Computed values

formula  symmetry  case  theory  result  experiment
zirconium silicide ZrSi  No. 65  optimized from a Cmmm geometry  DFT (PBEsol)  lattice parameter a 3.888 angstrom; b 4.685 angstrom; c-axis lattice parameter 3.845 angstrom; volumetric mass density 5.658 g/cc; mean nearest-neighbour distance 2.734 angstrom; smallest separation between any zirconium atom and another atom 2.734 angstrom  ZrSi (orthorhombic): density 5.66 g/cm³
Ba2SrTi3O9  Pmm2  -  DFT (PBE)  V/N 13.1 Å^3/atom  -
HgZnS2  R3m  -  PET-OMat-S (machine-learned potential)  frequency of the lowest Γ-point optical mode (negative values denote imaginary frequencies) 41.50 cm^-1  -
hafnium tantalum nitride HfTaN$_2$  No. 187  -  DFT (PBEsol)  V/N 10.9 Å^3/atom  -
NaNiRhF6  P42nm  -  DFT (r2SCAN)  largest on-site spin moment 1.760 Bohr magnetons  -
HfPtS$_2$Se$_2$  No. 6  uniaxial strain ∥ [010]: -1%  DFT (PBEsol)  computed lowest direct bandgap 0.586 eV  -
ZrO2  Pbca  -  HSEsol  computed lowest direct bandgap 5.409 eV  ZrO2 (monoclinic, P21/c): smallest direct gap 5.3 eV (electron energy loss spectroscopy)
Ge$_2$ZrSiO$_6$  No. 25  -  DFT (PBEsol)  directional harmonic mean hole mass ⟨1/m$_h$*⟩⁻¹ 0.581 m_0  -
tungsten molybdenum telluride WMoTe$_4$  No. 187  (0001) in-plane biaxial strain of -1.5%  rev-vdW-DF2  out-of-plane strain normal to (0001) 0.765 %  -
intermetallic NiTi  No. 166  -  MEAM (force field)  V/N 14.1 Å^3/atom  NiTi (P21/m): volume 13.73 Å³/atom (diffraction)
Ga$_3$P$_2$As  No. 119  cell parameters taken from In$_3$P$_2$As  PBE0  computed band gap E$_g$ 0.90 eV  -
Mg$_4$STe$_3$  No. 115  (001) in-plane biaxial strain of -0.75%  optB88-vdW  computed lowest direct bandgap 2.310 eV  -